First-principles data

* V2O4Se (C2/m, #12), under 6 GPa pressure: DFT-PBEsol average volume per atom 16.8 Å3/atom
* CuSb4AlTe8 (C2/m), -1% uniaxial strain along [010]: DFT (LDA) average volume per atom 27.9 Å3/atom
* AuCu (Pm-3m): DFT-PBE average volume per atom 15.0 Å3/atom [experiment: AuCu (P4/mmm): volume = 14.39 Å³/atom (diffraction)]
* InGaS2 (P-3m1): PET-OMAD-S+D3(BJ) (machine-learned potential) average volume per atom 22.4 Å3/atom